First-principles data

compound, space group, method, result, measured
trigonal NbCo2Te6, #164, r2SCAN+rVV10, calculated density 7.46 g/cc; decomposition energy (negative if stable) 16 meV atom⁻¹; cohesive energy Ec 3.83 eV/atom; density of states at the Fermi level 0.46 per eV per atom, -
Ti4Mn6AlGe, P-3m1, GGA-PBEsol, ΔHf -0.35 eV/atom, -
FeO2, P42/mnm, r2SCANh, atomic volume 9.9 Å³/atom, FeO2 (P1): volume 14.21 Å³/atom (diffraction)
tetragonal BeLi2Cl4, #112, r2SCAN0, atomic volume 27.4 Å³/atom, -